Calculated properties

VTi2C (space group P63/mmc, No. 194) was studied in PET-OMat-S (machine-learned potential), where its elastic constant C44 equals 33.50 GPa, its Poisson's ratio (Hill average) equals 0.311, its longitudinal speed of sound in a polycrystal equals 6.712 km/s, its transverse speed of sound in a polycrystal equals 3.514 km/s and its elastic Debye temperature equals 492.8 K.

Within r²SCAN+rVV10, AlMo2 (space group I4/mcm, No. 140) is found to have a volume of 15.3 Å³ per atom.

ordered Sr2LaAl0.5In0.5O (space group I4/mmm, No. 139) was studied in MACE-MPA-0 (machine-learned potential), where its shear modulus (Hill average) equals 32.93 GPa, its Young's modulus (Hill average) equals 79.98 GPa, its elastic constant C11 equals 90.19 GPa, its elastic constant C12 equals 18.28 GPa, its elastic constant C13 equals 32.45 GPa and its elastic constant C33 equals 73.48 GPa.

Within r²SCAN+D3(BJ), ordered In0.75Ga0.25Se0.75S0.25 (space group R3m, No. 160) (pressurized to 3 GPa) is found to have a volume of 25.3 Å³ per atom.

antiperovskite ZnNi3C was studied in r²SCAN+rVV10, where its density of states within about 0.4 eV of the Fermi level equals 0.675 states/eV per atom.

YLi2NaAs2 (space group P-3m1, No. 164) was studied in TASK, where its mean electron effective mass equals 0.47 electron masses.

Within r²SCAN+SOC, Ti2Sn (space group P63/mmc) (at 12 GPa) (remark: doubtful: the average over energy may be far from the value at the Fermi level itself, and can even change the other way) is found to have a density of states within about 0.2 eV of the Fermi level of 0.399 states/eV per atom.

Within PET-OMAD-S (machine-learned potential), AlGa2La2As5 (space group I-4m2, No. 119) is found to have a formation energy of -0.47 eV per atom.

Within DFT (r2SCAN), GaIn5As4Sb2 (space group C222, No. 21) is found to have a volume of 29.6 Å³ per atom.

Within hybrid DFT (HSE06), ordered Ba0.5Sr1.5PtI (space group Pm, No. 6) is found to have a computed band gap of 0.00 eV.

Within r²SCAN+D3(BJ)-ATM, ordered MgCl0.5I1.5 (space group Pm, No. 6) is found to have a volume of 32.2 Å³ per atom.

GaLaLi2O4 (space group I-42m, No. 121) was studied in DFT (PBEsol), where its bulk modulus equals 116 GPa.

WNbVC3 (space group I4mm, No. 107) (+1.5% [100] uniaxial strain, lateral dimensions fixed) was studied in hybrid DFT (HSE06), where its density of states within about 0.2 eV of the Fermi level equals 0.356 states/eV per atom, its energy relative to the unstrained cell equals 4.676 meV/atom and its uniaxial stress, positive in tension equals 9.553 GPa.

Within DFT (r2SCAN), RhFe2Mn (space group I4/mmm, No. 139) (remark: doubtful: it relaxed to a cell whose proportions differ from the given one's by over 8%) is found to have a volume of 13.2 Å³ per atom.

ordered Mg0.5Hg0.5Se (space group P3m1, No. 156) was studied in hybrid DFT (HSE06) (remark: without LO-TO splitting), where its highest zone-center phonon frequency equals 296 cm⁻¹.

TaSe2 (space group R-3m, No. 166) was studied in r²SCAN+D3(BJ), where its lattice constant a equals 3.481 Å, its lattice constant c equals 19.25 Å, its density equals 8.356 g/cm³, its mean distance to the nearest neighbour equals 2.590 Å and its mean distance from Ta to its 6 nearest neighbours equals 2.590 Å. Experiment gives it a = 3.446, c = 19.101 Å (CdCl2 type, X-ray powder diffraction) and a density of 8.593 g/cm³ (CdCl2 type, powder, X-ray density).

ThCdK2Te4 (space group P2/m, No. 10) was studied in PET-MAD-S 1.6 (machine-learned potential), where its formation energy equals -1.23 eV per atom.

Within MACE-MPA-0 (machine-learned potential), M-type TaYO4 (pressurized to 3 GPa) is found to have a volume of 12.4 Å³ per atom. In experiments on TaYO4 (P2/c) at ambient pressure, the volume is 12.25 Å³/atom (diffraction).

NbK3S4 (space group I-43m, No. 217) was studied in PBEsol+DMFT, where its largest lasting moment of a d shell in the paramagnet equals 0.078 μB and its largest instantaneous moment of a d shell equals 1.644 μB.

PbMn4Ba2Ge3 (space group Amm2, No. 38) was studied in DFT (PBEsol), where its formation energy equals -0.13 eV per atom.

CdPb4Te3Se2 (space group C2/m, No. 12) was studied in hybrid DFT (HSE06) (remark: doubtful: the cell and its end members may not have kept one structure), where its energy of mixing from Pb4CdTe5 and Pb4CdSe5 in the I4/m structure equals 17.44 meV/atom.

Within DFT (r2SCAN), D0c AlPt3 is found to have a lattice constant a of 5.472 Å, a lattice constant c of 7.883 Å, a density of 17.23 g/cm³, a mean distance to the nearest neighbour of 2.599 Å and a mean distance from Al to its 12 nearest neighbours of 2.759 Å. Experimentally, AlPt3 (phase not stated) has a density of 17.453 g/cm³ (X-ray).

HfZnF6 (space group R-3, No. 148) was studied in r²SCAN+D3(BJ), where its mean electron effective mass equals 0.57 electron masses.

Hg2ZnSTe2 (space group Cm) was studied in rVV10 (remark: doubtful: it includes the strain energy of another functional's geometry), where its formation energy equals -0.22 eV per atom.

Zn2IrTi (space group F-43m, No. 216) was studied in hybrid DFT (HSE06), where its density of states within about 0.2 eV of the Fermi level equals 0.595 states/eV per atom and its mean Fermi velocity equals 4.176 10⁵ m/s.

ordered Al0.375Ga0.625P0.375As0.5Sb0.125 (space group Pm, No. 6) was studied in hybrid DFT (HSE06), where its computed band gap equals 1.27 eV.

Within DFT (r2SCAN), Ni2PdRuGe2 (space group P4mm, No. 99) is found to have a density of 9.899 g/cm³, a mean distance to the nearest neighbour of 2.394 Å, a lattice constant a of 3.558 Å, a lattice constant c of 6.229 Å and a mean distance from the Ru site to its 13 nearest neighbours of 2.814 Å.

Within AM05, SnPb2MgTe4 (space group C2/m, No. 12) (remark: doubtful: it includes the strain energy of another functional's geometry) is found to have a formation energy of -0.44 eV per atom.

LuScN2 (space group R3m) was studied in DFT (r2SCAN), where its formation energy equals -2.12 eV per atom.

Al2CaS4 (space group I422, No. 97) was studied in DD-RSH-CAM, where its computed band gap equals 5.35 eV. In experiments on Al2CaS4 (Fddd), the band gap is 4.63 eV (single crystal, 300 K, optical energy gap).

Within DFT (r2SCAN), Ir2RhNb (space group P4/mmm, No. 123) (cell parameters taken from NbRhCo2) (remark: without LO-TO splitting) is found to have a highest zone-center phonon frequency of 288 cm⁻¹.

HfLi2Na2O4 (space group C2/m, No. 12) was studied in mBEEF, where its computed band gap equals 4.01 eV.